According to DSH, a neutral Rb vacancy in Rb2PtH4 (space group P42/mnm) (56-atom cell) has a theoretical widest band gap in the vicinity of the Fermi level of 4.711 eV, a theoretical energy gap between occupied and unoccupied states of 1.016 eV, a total magnetization of the cell of 1 Bohr magnetons and a max. atomic spin moment ms of 0.127 Bohr magnetons.

According to DFT-PBEsol, ZnAg₅CuNi (space group #47) has a cell volume per atom of 14.8 Å3/atom.

At the DFT-PBEsol level, the (010) surface of Cu3Nb2O8 (space group P-1) (4.8 Å film) (remark: not the ground state) shows an IP of 7.75 eV.

At the DFT-r2SCAN level, a Liᵢ⁰ center in Al₆GaAs₇ (space group #119) (28-atom host supercell, chemical potentials taken from the elemental phases) shows an E_f of 0.59 eV.

According to DFT-PBEsol, Mo₂WTa (space group #44) has a cell volume per atom of 15.9 Å3/atom.

According to DFT-r2SCAN, a Sc_Rh⁰ center (next to 6 Ga, 6 Rh and 2 Sc) in Ga₃Rh₄Sc (space group #47) (32 atoms/cell) has a density of states N(E) averaged over approximately EF ± 0.4 eV of 0.352 states/eV per atom.

According to DFT (LDA), the (001) surface plane of AgBS₂ (space group #15) (film 6.9 angstroms in thickness) (remark: doubtful: it includes the strain energy of another functional's geometry) has a specific surface energy of 0.52 J/m2.

According to HSE06+D3, CuC2NH2Br (space group P-1) has a cell volume per atom of 13.9 Å3/atom. In the lab, it shows a volume of 13.89 Å³/atom (120 K, diffraction).

At the SCAN level, Mo substituting for Si in FeSi2 (space group P4/mmm) (1 in 16) (remark: doubtful: it includes the strain energy of another functional's geometry) shows a substitution energy E_sub of 1.98 eV.

According to HISS, an Al_Rh⁰ center (site 1 of 3) in AlGa₃Rh₄La₂ (space group #115) (30 atoms/cell) has a density of states N(E) averaged over approximately EF ± 0.4 eV of 0.458 states/eV per atom.

At the TASK level, a Cr_Ge center in chalcopyrite CdGeAs₂ (dopant: Cr, 25%) shows a total magnetization of the cell of 2 Bohr magnetons and a max. atomic spin moment ms of 2.929 Bohr magnetons.

At the DFT-r2SCAN level, the (100) surface plane of ordered W₀.₅Mo₀.₅C (space group #44) (film 7.2 angstroms in thickness) (remark: doubtful) shows a density of states N(E) averaged over approximately EF ± 0.2 eV of 0.363 states/eV per atom.

At the HSE12 level, a V_In⁰ center (6-fold site) in In₄SnMnS₈ (space group #160) (28 atoms/cell) (remark: not the ground state) shows a total magnetization of the cell of 8.807 Bohr magnetons and a max. atomic spin moment ms of 4.154 Bohr magnetons.

At the MACE-MPA-0 (machine-learned potential) level, a V_Si⁰ center in Ge₁₁Si (space group #6) (supercell of 48 atoms, under silicon-rich conditions) shows an E_f of 1.77 eV.

According to HSE03, the (001) surface plane of NiYGe₂ (space group #63) (film 6.2 angstroms in thickness) has a vacuum work function of 4.20 eV.

According to DFT-r2SCAN, Cd substituting for Ga in Ru3FeGa2 (space group P4/mmm) (1 in 8) has a unit cell dimension a of 2.999 angstrom, a unit-cell parameter c of 9.008 angstrom, a doped-site bond distance d_avg, averaged over the 8 nearest neighbours of 2.696 angstrom and a volume change per atom of 1.770 %.